First-principles data

SnC₇ (P-43m) was studied in DFT-HSE06, where its computed band gap equals 2.47 eV.
Cr₈Ta₃Hf (P-4m2) was studied in DFT-HSE06, where its computed band gap equals 0.00 eV.
RuSrGe₃ (I4mm) was studied in DFT-HSE06, where its computed band gap equals 0.00 eV.
Al₇Cu (Fm-3m) (on the lattice of AgAl7) was studied in vdW-DF3-opt1, where its computed band gap equals 0.00 eV.
Rb2SeCl4IBr (I4mm) (+1.2% biaxial strain in the (110) plane) was studied in r2SCANh, where its computed band gap equals 2.47 eV.
Within r2SCAN-L, PtWS₃Te (P3m1) (on the lattice of VPtS3Te) is found to have a computed band gap of 0.00 eV.
IrRbSe₂ (R3m) was studied in DFT-PBEsol, where its computed band gap equals 0.89 eV.
W2O2I7Br (P1) was studied in rVV10, where its computed band gap equals 0.00 eV.
Within rev-vdW-DF2, KSnF3 (P21/m) is found to have a computed band gap of 3.56 eV.
GeSi₅ (Imm2) (+1% uniaxial strain along [001]) was studied in sX-LDA, where its computed band gap equals 0.72 eV.
Within AM05, ZrMgN₂ (I4₁/amd) (-3% biaxial strain in the (001) plane, other dimensions held) is found to have a computed band gap of 0.42 eV.
AuAgBaF₆ (C2) was studied in DFT (LDA) (remark: doubtful: the gap is so narrow that the bands may be crossed or inverted), where its computed band gap equals 0.14 eV.
Within DFT-PBEsol, Al₆TiSc (P-6m2) is found to have a computed band gap of 0.00 eV.
Ag2SiSe3 (P21/c) (on the lattice of Ag2SiS3) was studied in DFT-HSE06, where its computed band gap equals 1.75 eV.
Within DSH, CdLa2PbO6 (R3) is found to have a computed band gap of 3.60 eV.
Rh₃Zr₂Y (P4/mmm) was studied in HISS+SOC, where its computed band gap equals 0.00 eV.
AgAlSnS4 (I-4) was studied in PBEsol+D3(BJ), where its computed band gap equals 1.61 eV.
Experiment gives unstrained AlP (zincblende, F-43m) a band gap of 2.45 eV (298 K, indirect). AlP (P4₂/mnm) (+1.5% biaxial strain in the (100) plane, other dimensions held) was studied in RS-DDH, where its computed band gap equals 2.49 eV.
Within DFT-HSE06, Mo₂HgMgN₄ (P-3m1) is found to have a computed band gap of 0.00 eV.
Within r2SCAN+D4, NaSe (P6₃/mmc) (on the lattice of NaS) is found to have a computed band gap of 0.00 eV.
Within SCAN, CuWTi (P4/nmm) is found to have a computed band gap of 0.00 eV.
Within DFT (LDA), ScLuN₂ (C2/m) is found to have a computed band gap of 0.00 eV.
In the lab, SnPbO3 (Fd-3m) shows a band gap of 2.8 eV (powder, UV-vis diffuse reflectance). SnPbO₃ (C2/m) was studied in BLYP, where its computed band gap equals 1.53 eV.
Within DFT-HSE06, GaRuMg (Pmmm) (+2.4% biaxial strain in the (100) plane, other dimensions held) is found to have a computed band gap of 0.00 eV.
As measured, Cs2SnBr4I2 (alloy, Fm-3m) has an optical gap of 1.63 eV (film, UV-vis-NIR absorption edge). Within DFT-HSE06, Cs2SnBr4I2 (I4/mmm) is found to have a computed band gap of 1.74 eV.
ScZrTi2Bi2 (I4mm) was studied in DFT-HSE06, where its computed band gap equals 0.00 eV.
Within DFT-HSE06, AgLiZr (P4/nmm) is found to have a computed band gap of 0.00 eV.
PbSr₃O₄ (Amm2) (+3% biaxial strain in the (100) plane) was studied in MGGAC, where its computed band gap equals 2.36 eV.
Within DFT-PBEsol, B2NP (Pmc21) (+3.6% biaxial strain in the (001) plane) is found to have a computed band gap of 0.73 eV.
Within r2SCAN+rVV10, ZrSeTe (C2/m) (+0.8% uniaxial strain along [100]) is found to have a computed band gap of 0.00 eV.
Hg₅SSe₄ (R3m) was studied in sX-LDA, where its computed band gap equals 0.00 eV.
Within DFT-PBEsol, SnBaNa₂Cl₆ (R3) is found to have a computed band gap of 3.73 eV.